Calculated properties

compound  space group  theory  remark  bulk modulus [GPa]  expt.
Ca2AlSb  Amm2  PET-OMAD-S (machine-learned potential)  -  40  -
GaAlBP3  P3m1  PET-MAD-S 1.6 (machine-learned potential)  -  97  -
CaMnSbBr  Pmm2  MACE-MPA-0 (machine-learned potential)  not the ground state  35  -
CoAg<sub>3</sub>  Pmmm  MACE-MPA-0 (machine-learned potential)  -  99  -
Ta<sub>6</sub>Cr<sub>7</sub>  R-3m  PBE  -  229  -
ScTaB<sub>4</sub>  Pmmm  PET-OMAD-S (machine-learned potential)  -  222  -
Li<sub>16</sub>Sb<sub>2</sub>N<sub>8</sub>O  R-3  SevenNet-0 (machine-learned potential)  -  73  -
Cr<sub>2</sub>Fe<sub>2</sub>Ni  Fmm2  MEAM (force field)  -  180  -
Sn<sub>2</sub>CGe  P-4m2  SevenNet-l3i5 (machine-learned potential)  -  72  -
FeCu<sub>3</sub>  P4/mmm  PET-OMat-S (machine-learned potential)  doubtful  131  -
Hf<sub>3</sub>InN<sub>4</sub>  Pm-3m  PBE  -  222  -
nickel ditelluride  P6<sub>3</sub>/mmc  PBE+D3(BJ)  -  49  NiTe2 (P-3m1): bulk modulus 53.3 GPa (synchrotron powder XRD at room temperature)
indium monotelluride  Fm-3m  PBE+D3(BJ)  -  47  bulk modulus 69.7 GPa (6-coordinate)
Pd  Fm-3m  PBE  -  171  bulk modulus 180 GPa (fcc)
Sr<sub>2</sub>TiRuO<sub>6</sub>  P4/mbm  MACE-MPA-0 (machine-learned potential)  -  159  -
Bi2Sb2S3Te3  Cm  MACE-MPA-0+D3(BJ) (machine-learned potential)  -  37  -